EuCrC3 (Pmma) / PBE+U / highest spin moment of any atom 6.680 Bohr magnetons
brownmillerite Sr₂MnAlO₅ / r2SCAN meta-GGA / highest spin moment of any atom 3.660 Bohr magnetons
ilmenite TiFeO3 (R-3), +2% uniaxial strain along [0001], other dimensions held / PBE+U / highest spin moment of any atom 3.591 Bohr magnetons; vs measured: unstrained TiFeO3 (ilmenite, R-3): ordered moment 4 μB (for Fe)
hexagonal GdCl₃, uniaxial strain ε = +2% along [0001] / revPBE / highest spin moment of any atom 7.050 Bohr magnetons
Sb₂VMoO₈ (Pc, no. 7) / PBE+U / highest spin moment of any atom 1.910 Bohr magnetons
Li₄TiFe₃O₈ (C2/m, no. 12) / PBE+U / highest spin moment of any atom 4.270 Bohr magnetons
β-MnO₂ (P4₂/mnm, no. 136) / r2SCAN meta-GGA / highest spin moment of any atom 2.397 Bohr magnetons; vs measured: ordered moment 2.34 μB (for Mn)
LaTiO3 (P-3m1) / r2SCAN meta-GGA / highest spin moment of any atom 0.000 Bohr magnetons; vs measured: LaTiO3 (orthorhombic perovskite, GdFeO3-type, Pnma): ordered moment 0.57 μB (for Ti, neutron powder diffraction)